Computed values

At the r2SCAN meta-GGA level, lutetium zirconium titanium phosphide (LuZrTi2P2) [I4mm, no. 107] shows a formation enthalpy of -1.2 eV atom⁻¹.
According to BEEF-vdW, SiGe [Fmmm, no. 69] (at 3 GPa) (remark: without LO-TO splitting) has a highest phonon wavenumber at q = 0 (without LO–TO splitting) of 501 cm-1. Experiment gives Si0.5Ge0.5 (diamond-type random alloy, Fd-3m) a highest zone-centre phonon of 490 cm⁻¹ (film, 300 K, Raman scattering).
At the GGA-PBEsol level, barium hafnium zirconium oxide (Ba3HfZr2O9) [P-3m1, no. 164] (+1.12% shear strain between [0001] and [11-20]) shows a strain energy per atom of 0.635 meV per atom and a shear stress of 1.249 GPa.
At the rev-vdW-DF2 level, potassium tantalum fluoride (KTaF6) [R-3, no. 148] shows a V/N of 23 Å3/atom.
According to GGA-PBEsol, YNi2B2C [I4/mmm] (-1.2% biaxial strain in the (100) plane) has a V/N of 10 Å3/atom.
At the PET-MAD-S 1.6 (machine-learned potential) level, CdZn2S2Se [C222, no. 21] shows a lowest Γ-point phonon frequency excluding acoustic modes (imaginary reported as negative) of 34.88 cm-1.
According to r2SCAN meta-GGA, NbSbP2O10 [P4mm, no. 99] (-0.8% biaxial strain in the (001) plane) has a lattice parameter a of 6.390 Å, a unit cell dimension c of 3.951 Å, a ρ of 4.495 g/cm3, an average nearest-neighbor distance of 1.623 Å, a minimum distance from Nb to its nearest neighbors of 1.773 Å and a d_max from Nb to its first coordination shell of 2.178 Å.
At the CHGNet 0.3.0+D3(BJ) (machine-learned potential) level, strontium aluminum oxide (SrAl4O7) [C2/c, no. 15] (-1% biaxial strain in the (001) plane) shows a V/N of 13 Å3/atom. As measured, unstrained SrAl4O7 (C2/c) has a volume of 13.03 Å³/atom (diffraction).
At the HSE06 hybrid DFT level, indium lead antimonide (InPbSb2) [R-3m, no. 166] shows a second-order elastic constant C13 of 43.74 GPa, a second-order elastic constant C33 of 71.76 GPa, a second-order elastic constant C44 of 33.10 GPa, a polycrystalline Poisson's ratio ν (Hill average) of 0.322, a polycrystalline longitudinal elastic wave velocity vl of 3.199 km/s and an aggregate shear-wave velocity VS of 1.638 km/s.
At the r2SCAN+D3(BJ) level, ScAl2Ga2N5 [R3m] shows a formation enthalpy of -1.3 eV atom⁻¹.
At the optB86b-vdW level, NbPt [Pmma] shows a V/N of 16 Å3/atom.
According to GGA-PBEsol, Al3Bi2SbO6 [C2/m] has a density of electronic states g(E) within roughly 0.4 eV on either side of the Fermi level of 0.143 states/eV per atom, an ω_max(Γ) of the simulation cell of 595.6 cm-1 and an AlBiO2–AlSbO2 mixing energy (C2/m endmembers as reference) of -0.472 meV per atom.
According to r2SCAN+D3(BJ)-ATM, LaHfSbO6 [P312, no. 149] has a theoretical energy band gap of 4.1 eV.
At the DFT-LDA level, vanadium cobalt silicide (VCoSi) [F-43m, no. 216] (+1.6% biaxial strain in the (001) plane) shows a V/N of 13 Å3/atom. Experimentally, unstrained VCoSi (Pnma) has a volume of 12.23 Å³/atom (293 K, diffraction).
At the PBE0 level, lithium silver indium telluride (LiAgIn2Te4) [I-4, no. 82] shows a theoretical energy band gap of 2.2 eV.
According to PET-OMat-S (machine-learned potential), indium gallium aluminum arsenide (InGa2Al2As5) [Cm, no. 8] (remark: without LO-TO splitting) has a highest phonon wavenumber at q = 0 (without LO–TO splitting) of 344 cm-1.
At the GLLB-SC level, magnesium cadmium mercury selenide (MgCd2HgSe4) [Pmm2, no. 25] shows a conduction-band effective mass of 0.11 m_e.
At the HSE12s level, CuPt-ordered GaAlAs2 [R3m] (+1.5% biaxial strain in the (0001) plane) shows a theoretical min. direct gap of 1.496 eV.
At the GGA-PBEsol level, KNi2Se2 [I4/mmm] (at 12 GPa) shows a lattice parameter a of 3.752 Å, a unit cell dimension c of 11.54 Å, a ρ of 6.428 g/cm3, an average nearest-neighbor distance of 2.449 Å, a minimum distance from Ni to its nearest neighbors of 2.291 Å and a d_max from Ni to its first coordination shell of 2.291 Å. When KNi2Se2 (I4/mmm) at ambient pressure is measured, a = 3.904, c = 13.443 Å (diffraction).
At the PET-OMat-S+D3(BJ) (machine-learned potential) level, Cu2ZnSiSe2Te2 [Fmm2, no. 42] (remark: without LO-TO splitting) shows a highest phonon wavenumber at q = 0 (without LO–TO splitting) of 373 cm-1.
At the PET-MAD-S 1.6 (machine-learned potential) level, Y2AsTe [R-3m] shows a bulk modulus B0 of 60 GPa.
According to PET-OMat-S (machine-learned potential), cubic antiperovskite Mg3NSb (at 4 GPa) has a V/N of 16 Å3/atom.
At the r2SCAN-L level, K2ScInI4Br2 [P-1, no. 2] shows a theoretical energy band gap of 2.1 eV.
According to GGA-PBEsol, CdZnS2 [Pmn21] (remark: without LO-TO splitting) has a highest phonon wavenumber at q = 0 (without LO–TO splitting) of 320 cm-1.